r2SCAN predicts that Lu2Ge2O7 in C2/m has a Voigt–Reuss–Hill shear modulus of 53.00 GPa, a VRH Young's modulus of 140.8 GPa, an isotropic Poisson ratio (VRH) of 0.328, a longitudinal sound speed in the polycrystalline material of 5.561 km/s, a polycrystalline shear wave velocity of 2.811 km/s and an elastic Debye temperature θD of 392.4 K.
r2SCAN gives a neutral missing Ni atom (v_{Ni}) in CaNiCuSi2 in #119 (25-site supercell) a DOS near EF (about ±0.4 eV) of 0.452 states/eV per atom.
HSE06 predicts that an Y atom occupying a vanadium lattice site (Y_{V}) in Ba3V2O8 in #166 (1 out of 4) has a computed largest gap near EF of 4.725 eV and a computed HOMO-LUMO gap of 4.725 eV. As measured, undoped Ba3V2O8 (R-3m) has an optical gap of 3.57 eV (powder, diffuse reflectance edge).
LDA predicts that a neutral missing Hg atom (v_{Hg}) (next to 4 Te) in Cd3Hg3SeTe5 in #1 (24-atom cell, chemical potentials of the pure elements) (remark: doubtful: it includes the strain energy of another functional's geometry) has a defect formation enthalpy ΔHf of 2.3 eV.